DFT results

* fluorite-type PtSn2 (Fm-3m): PET-OMAD-S (machine-learned potential) Hill-averaged shear modulus GH 14.30 GPa, modulus of elasticity (Hill average) 40.81 GPa, elastic stiffness constant C11 122.8 GPa, elastic stiffness constant C12 77.65 GPa, elastic stiffness constant C44 10.46 GPa, νH 0.427
* 2H-silicon: DFT-PBEsol Hill-averaged shear modulus GH 60.42 GPa, modulus of elasticity (Hill average) 149.2 GPa, energy difference ΔE relative to the diamond-type (A4) structure 9.20 meV atom⁻¹, νH 0.235, Vickers hardness predicted by an empirical model 9.123 GPa [measured: Si (Fd-3m): shear modulus = 68.1 GPa (Voigt average of single-crystal constants), Young's modulus = 161 GPa (polycrystal, approximate value); Si (diamond, Fd-3m): Poisson's ratio = 0.22 (single crystal), Knoop hardness = 1150 kgf/mm² (300 K)]
* 2H-SiC (P63mc): PET-OMAD-S (machine-learned potential) Hill-averaged shear modulus GH 186.2 GPa, modulus of elasticity (Hill average) 432.3 GPa, elastic stiffness constant C11 490.2 GPa, elastic stiffness constant C12 112.8 GPa, elastic stiffness constant C13 39.13 GPa, elastic stiffness constant C33 551.2 GPa [measured: SiC (hexagonal (α), P63mc): shear modulus = 168.3 GPa (293 K); SiC (phase not stated): Young's modulus = 400 GPa (fiber)]
* CsCl-type MgY: PET-OMAD-S (machine-learned potential) Hill-averaged shear modulus GH 21.43 GPa, modulus of elasticity (Hill average) 54.71 GPa, elastic stiffness constant C11 51.55 GPa, elastic stiffness constant C12 35.35 GPa, elastic stiffness constant C44 40.14 GPa, νH 0.276 [measured: shear modulus = 26.8 GPa (Voigt average from measured stiffnesses), C11 = 53.3 GPa, C12 = 36.4 GPa, C44 = 39 GPa]
* Ga2Li (Fm-3m, cubic): PET-MAD-S 1.6 (machine-learned potential) Hill-averaged shear modulus GH 9.64 GPa, modulus of elasticity (Hill average) 26.78 GPa, elastic stiffness constant C11 49.56 GPa, elastic stiffness constant C12 35.40 GPa, elastic stiffness constant C44 11.85 GPa, νH 0.389
* bromellite (beryllium oxide): DFT-PBE Hill-averaged shear modulus GH 153.5 GPa, modulus of elasticity (Hill average) 370.7 GPa, elastic stiffness constant C11 429.1 GPa, elastic stiffness constant C12 119.1 GPa, elastic stiffness constant C13 84.47 GPa [measured: shear modulus = 165.33 GPa (wurtzite, 298 K, Hill average from single-crystal constants, ultrasonic pulse), Young's modulus = 400 GPa (ceramic, hot pressed), C11 = 460.6 GPa (single crystal, 300 K), C12 = 126.5 GPa (wurtzite, single crystal, 298 K, adiabatic), C13 = 82 GPa (from X-ray data)]
* magnesium selenide (MgSe) (Cmc21, orthorhombic): PET-OMAD-S (machine-learned potential) Hill-averaged shear modulus GH 11.29 GPa, modulus of elasticity (Hill average) 31.45 GPa, maximum zone-centre phonon frequency ω_max of the modelled cell 301.8 cm^-1, νH 0.393, longitudinal wave speed cL in a polycrystal 4.411 km/s, polycrystalline shear wave velocity 1.855 km/s
* tantalum trialuminide (TaAl3) (P4/mmm, tetragonal): PET-OMAD-S (machine-learned potential) Hill-averaged shear modulus GH 35.38 GPa, modulus of elasticity (Hill average) 95.60 GPa, νH 0.351, longitudinal wave speed cL in a polycrystal 4.811 km/s, polycrystalline shear wave velocity 2.305 km/s, θD from the mean sound velocity 304.2 K
* ordered Ge0.25Si0.75 (P-4m2, tetragonal): DFT-PBEsol Hill-averaged shear modulus GH 59.65 GPa, modulus of elasticity (Hill average) 145.8 GPa, elastic stiffness constant C11 175.6 GPa, elastic stiffness constant C12 29.76 GPa, elastic stiffness constant C13 57.39 GPa
* rhombohedral germanium telluride, under biaxial strain of +1.2% in the (0001) plane: DFT-PBEsol Hill-averaged shear modulus GH 28.85 GPa, modulus of elasticity (Hill average) 70.37 GPa, elastic stiffness constant C11 100.6 GPa, elastic stiffness constant C12 16.08 GPa, elastic stiffness constant C13 24.49 GPa [measured: unstrained GeTe (R3m): shear modulus = 23.4 GPa (ultrasonic pulse-echo time of flight); unstrained GeTe (rhombohedral, R3m): Young's modulus = 58.5 GPa (ceramic, 300 K, derived from ultrasonic sound velocities)]
* scheelite-type strontium molybdate: PET-OMAD-S (machine-learned potential) Hill-averaged shear modulus GH 32.40 GPa, modulus of elasticity (Hill average) 84.08 GPa, elastic stiffness constant C11 115.9 GPa, elastic stiffness constant C12 60.46 GPa, elastic stiffness constant C13 43.88 GPa, elastic stiffness constant C33 100.1 GPa [measured: shear modulus = 36.37 GPa (298 K, Hill average from single-crystal elastic constants, ultrasonic pulse), Young's modulus = 87 GPa, C11 = 119 GPa (tetragonal, single crystal, 298 K), C12 = 62 GPa (tetragonal, single crystal, 298 K), C13 = 48 GPa (ultrasound velocities), C33 = 104 GPa (ultrasound velocities)]
* B2 cobalt aluminide: MACE-MPA-0 (machine-learned potential) Hill-averaged shear modulus GH 116.0 GPa, modulus of elasticity (Hill average) 289.1 GPa, elastic stiffness constant C11 307.1 GPa, elastic stiffness constant C12 130.8 GPa, elastic stiffness constant C44 139.5 GPa, νH 0.246 [measured: Young's modulus = 300 GPa]
* NbTaHfN3 (I4mm, tetragonal): PET-MAD-S 1.6 (machine-learned potential) Hill-averaged shear modulus GH 123.0 GPa, modulus of elasticity (Hill average) 316.8 GPa, elastic stiffness constant C11 429.4 GPa, elastic stiffness constant C12 255.5 GPa, elastic stiffness constant C13 115.2 GPa, elastic stiffness constant C33 426.3 GPa
* magnesite (magnesium carbonate) (R-3c, rhombohedral): DFT-PBEsol Hill-averaged shear modulus GH 67.32 GPa, modulus of elasticity (Hill average) 168.7 GPa, elastic stiffness constant C11 257.6 GPa, elastic stiffness constant C12 76.63 GPa, elastic stiffness constant C13 60.98 GPa [measured: shear modulus = 68 GPa (magnesite), Young's modulus = 169.7 GPa (magnesite), C11 = 259 GPa (magnesite, 298 K), C12 = 75.6 GPa (magnesite), C13 = 58.8 GPa (magnesite)]
* zinc-blende beryllium sulfide, uniaxial strain ∥ [111]: -1.5%: DFT-PBEsol Hill-averaged shear modulus GH 67.03 GPa, modulus of elasticity (Hill average) 164.7 GPa, strain energy 2.112 meV atom⁻¹, uniaxial normal stress (compression negative) -2.975 GPa, νH 0.229
* PtCuAl2 (P-6m2): PET-OMAD-S (machine-learned potential) Hill-averaged shear modulus GH 47.38 GPa, modulus of elasticity (Hill average) 126.2 GPa, elastic stiffness constant C11 159.2 GPa, elastic stiffness constant C12 102.0 GPa, elastic stiffness constant C13 93.15 GPa, elastic stiffness constant C33 244.7 GPa